Q: What does r2SCAN meta-GGA give for phosphorus(V) oxide (P4O10) (No. 146)?
A: The mean atomic volume is 15.9 A^3/atom.
In the lab, P4O10 (Pnma) shows a volume of 11.69 Å³/atom (diffraction).